Simulation summary

With LAK, we obtain for simple cubic BaBiO₃ (pressure: 4 GPa) an atomic volume of 16.6 Å³ per atom. In experiments on BaBiO3 (C2/m) at ambient pressure, the volume is 16.42 Å³/atom (diffraction).
Calculations on orthorhombic La₈IrRuZn₆ (Cmmm) (pressure: 2 GPa) with vdW-DF-cx yield a density of states N(E) averaged over approximately EF ± 0.4 eV of 0.768 states/eV per atom.
With MS-PBEl, we obtain for WFe3Ni4 (I4/mmm) a total magnetic moment per atom of 1.06 μB/atom.
Calculations on tetragonal MnNiAl₂ (P4/mmm) with PBEsol yield a total magnetic moment per atom of 0.52 μB/atom. In the lab, Ni0.5Mn0.5Al (alloy, Pm-3m) shows a saturation moment per atom of 0.385 μB (4 K, vibrating sample magnetometry).
Calculations on Sc2MnCuSi4 (Amm2) (-2.4% biaxial strain in the (001) plane) with CHGNet 0.3.0 (machine-learned potential) yield an atomic volume of 14.3 Å³ per atom.
Calculations on VZn5Ag2 (I4/mmm) (on the lattice of VAu5Ag2) with HSE06 yield a computed Eg of 0.00 eV.
With MACE-MPA-0 (machine-learned potential), we obtain for tetragonal Mg₃Rh₄Ga (P4/mmm) a C44 of 75.98 GPa, a Poisson's ratio from the Hill-averaged bulk and shear moduli of 0.270, a longitudinal wave speed cL in a polycrystal of 5.227 km/s, a vt (polycrystal) of 2.934 km/s and an elastic Debye temperature θD of 394.8 K.
With TM, we obtain for tetragonal Sr₃Ga₂O₆ (I4/mmm) an electron band mass of 0.34 m₀.
With PBEsol, we obtain for tetragonal Sc₃Cu₂Li (P4/mmm) (fixed Sc₃Cu₂Zn cell) a C33 of 85.87 GPa, a C44 of 45.34 GPa, a Poisson's ratio from the Hill-averaged bulk and shear moduli of 0.298, a longitudinal wave speed cL in a polycrystal of 5.276 km/s, a vt (polycrystal) of 2.832 km/s and an elastic Debye temperature θD of 366.0 K.
Calculations on rhombohedral Ga₃N₂P (R3) with HSE06+D3(BJ) yield a computed lowest direct band-gap energy E_dir of 1.131 eV.
With GW (G₀W₀@HSE06), we obtain for orthorhombic Cl (Cmce) (pressure: 1.5 GPa) a computed lowest direct band-gap energy E_dir of 6.430 eV.
With PET-OMat-S (machine-learned potential), we obtain for orthorhombic ZnHg₄SeTe₄ (Imm2) an atomic volume of 34.1 Å³ per atom.
With PBEsol, we obtain for Ti8CuPdZn2 (I4/mmm) a C33 of 154.8 GPa, a C44 of 96.60 GPa, a Poisson's ratio from the Hill-averaged bulk and shear moduli of 0.323, a longitudinal wave speed cL in a polycrystal of 5.796 km/s, a vt (polycrystal) of 2.965 km/s and an elastic Debye temperature θD of 396.8 K.
Calculations on KSrSb (P63/mmc) with LDA yield an atomic volume of 32.5 Å³ per atom.
With OFR2, we obtain for L12 Fe₃Ga ([110] axis strained uniaxially by +1%) an atomic volume of 11.7 Å³ per atom. Measurements on unstrained Fe3Ga (Pm-3m) find a volume of 12.45 Å³/atom (diffraction).
Calculations on W9Nb2 (C2/m) with PET-OMAD-S (machine-learned potential) yield an isotropic shear modulus μ (Hill approximation) of 104.7 GPa, an E_VRH of 277.9 GPa, a Poisson's ratio from the Hill-averaged bulk and shear moduli of 0.327, a longitudinal wave speed cL in a polycrystal of 4.842 km/s, a vt (polycrystal) of 2.455 km/s and an elastic Debye temperature θD of 325.2 K.
Calculations on triclinic C₁₂H₁₂Br₂Cl₂CuN₂ (P1̄) (ε_biax = -1.5% in the (001) plane) with rVV10 yield an atomic volume of 11.7 Å³ per atom. In the lab, unstrained C12H12Br2Cl2CuN2 (P-1) shows a volume of 12.40 Å³/atom (111 K, diffraction).
Calculations on rock-salt CdS (ε_biax = -4.5% in the (110) plane) with HSE06 yield an atomic volume of 19.4 Å³ per atom. Experiment gives unstrained CdS (F-43m) a volume of 24.81 Å³/atom (diffraction).
Calculations on orthorhombic AgCNSe (Pnnm) (fixed AgCNS cell) with DD-r²SCANH yield a computed Eg of 3.91 eV.
With PBEsol, we obtain for rhombohedral CdFeC₂O₆ (R3̄) (↑↓↑↓ spin stacking of (101̄0) planes) an atomic volume of 10.4 Å³ per atom.
With PBEsol, we obtain for cubic MgBe₃Se₄ (P4̄3m) a static dielectric constant of 8.2.
Calculations on monoclinic Mo₆MnFeAl₄C₄ (Cm) ([010] axis strained uniaxially by +0.8%) with MACE-MPA-0 (machine-learned potential) yield an E(ε) − E(0) of 0.547 meV per atom and a uniaxial tensile stress (negative in compression) of 1.733 GPa.
With PBEsol, we obtain for monoclinic Cu₂CdSnSTe₃ (Cm) a formation energy from the elements of -0.22 eV atom⁻¹.
With HSE06, we obtain for CoPb (C2/m) a computed Eg of 0.00 eV.